DFT results

Calculations on FeCoB2 (space group P21/m) (P21/m order with 60% unlike pairs) with DFT-PBEsol yield a mean atomic volume of 7.6 Å3/atom.
With DFT-HSE06, we obtain for WSnO4 (space group Pnna) a mean atomic volume of 13.9 Å3/atom. Experiment gives it a volume of 13.65 Å³/atom (diffraction).
With DFT-PBEsol, we obtain for Ti5TaSb2 (space group P-4m2) (-1% uniaxial strain along [001]) a mean atomic volume of 17.2 Å3/atom.
With TM, we obtain for ordered ScAs0.5Sb0.5 (space group R-3m) a mean atomic volume of 22.3 Å3/atom.
Calculations on C2HCl5 (space group Pnma) (at 1.5 GPa) with r²SCAN+D3(BJ) yield a mean atomic volume of 19.0 Å3/atom.
Calculations on Pb2SnSiAs4 (space group I-42m) with DFT-PBEsol yield a mean atomic volume of 29.6 Å3/atom.
With PET-OMat-S (machine-learned potential), we obtain for TaSiGe (space group P3112) a mean atomic volume of 15.6 Å3/atom.
Calculations on AgAu3In4O8 (space group Imm2) with DFT-PBEsol yield a mean atomic volume of 14.7 Å3/atom.
Calculations on Ti4PbSn (space group P-6m2) with DFT-r2SCAN yield a mean atomic volume of 18.6 Å3/atom.
Calculations on CoNi7Si2Ge2 (space group Pm) (at 5 GPa) with DFT-r2SCAN yield a mean atomic volume of 10.8 Å3/atom.
Calculations on Sr4PSbICl (space group P1) with DFT-r2SCAN yield a mean atomic volume of 35.9 Å3/atom.
With HSE06+D3, we obtain for SiCl4 (space group I-43m) (at 0.5 GPa) a mean atomic volume of 32.7 Å3/atom.
With PET-OMat-S (machine-learned potential), we obtain for Al2HfVN4 (space group R3m) a mean atomic volume of 9.4 Å3/atom.
Calculations on C10H6Se2 (space group P-1) (+2% biaxial strain in the (001) plane) with HSE06+D3 yield a mean atomic volume of 12.6 Å3/atom. Experiment gives unstrained C10H6Se2 (P-1) a volume of 12.25 Å³/atom (298 K, diffraction).
Calculations on La2Ti2SiO9 (space group C2/m) with SevenNet-l3i5+D3(BJ) (machine-learned potential) yield a mean atomic volume of 12.5 Å3/atom. Experimentally, it has a volume of 12.42 Å³/atom (diffraction).
Calculations on EuPo (space group Fm-3m) with DFT-PBEsol yield a mean atomic volume of 35.0 Å3/atom. Experimentally, it has a volume of 37.93 Å³/atom (diffraction).
Calculations on FeNbF6 (space group Fm-3m) (at 1.5 GPa) with rVV10 yield a mean atomic volume of 16.3 Å3/atom. Experiment gives FeNbF6 (R-3) at ambient pressure a volume of 14.92 Å³/atom (diffraction).
With DFT-HSE06, we obtain for SrPb2SnTe3S (space group Pm) a mean atomic volume of 33.5 Å3/atom.
With SevenNet-0 (machine-learned potential), we obtain for NbCu7 (space group Fm-3m) (+1.6% biaxial strain in the (001) plane) a mean atomic volume of 13.2 Å3/atom.
Calculations on Zr4P (space group Pm-3m) with PET-OMat-S (machine-learned potential) yield a mean atomic volume of 23.7 Å3/atom.
Calculations on Mg2ZrTiPd4Bi4 (space group I-4) with SevenNet-l3i5 (machine-learned potential) yield a mean atomic volume of 22.9 Å3/atom.
With DFT-r2SCAN, we obtain for BeZnSi2P4 (space group Ama2) a mean atomic volume of 17.9 Å3/atom.
With PET-MAD-S 1.6 (machine-learned potential), we obtain for BeMg2Te2Se (space group Cm) a mean atomic volume of 27.5 Å3/atom.
Calculations on FeTi2S4 (space group Fd-3m) (at 6 GPa) with optB88-vdW yield a mean atomic volume of 17.2 Å3/atom.
Calculations on Ta3WCo8 (space group R3m) (spins ferromagnetic) with DFT-PBEsol yield a mean atomic volume of 12.1 Å3/atom.
With r²SCAN+D3(BJ), we obtain for 1T-TiSe2 a mean atomic volume of 21.8 Å3/atom. As measured, it has a volume of 21.80 Å³/atom (diffraction).
With HSE06+D3, we obtain for cinnabar (HgS) (space group P3221) (at 1 GPa) a mean atomic volume of 24.0 Å3/atom. In experiments on HgS (P3221) at ambient pressure, the volume is 23.55 Å³/atom (diffraction).
With rVV10, we obtain for C16H11ClO (space group P1) a mean atomic volume of 9.9 Å3/atom. As measured, it has a volume of 10.22 Å³/atom (100 K, diffraction).
Calculations on TaTiN (space group P4/nmm) with OFR2 yield a mean atomic volume of 12.5 Å3/atom.
With SCAN, we obtain for AlB2-type CrB2 a mean atomic volume of 7.8 Å3/atom. In the lab, it shows a volume of 7.82 Å³/atom (diffraction).
Calculations on PdNiGe2 (space group P21/m) (at 3 GPa) with BEEF-vdW yield a mean atomic volume of 15.1 Å3/atom.
Calculations on Sc2MnTeO8 (space group Cmmm) (no spin) with DFT-r2SCAN yield a mean atomic volume of 11.2 Å3/atom.